Computed values

At the HISS level, GeSe (Pmmn) shows a computed band gap of 0.71 eV. In experiments on GeSe (Pnma), the band gap is 1.0 eV (single crystal, optical absorption). At the DD-RSH-CAM+SOC level, lithium niobate-type ZnGeO3 shows a computed band gap of 5.21 eV. According to HSE06+D3(BJ), BiSeI (Cmc21) has a computed band gap of 2.07 eV. As measured, BiSeI (Pnma) has a band gap of 1.29 eV (powder, diffuse reflectance). According to B3PW91, CsTaOBr4 (C2) has a computed band gap of 3.74 eV.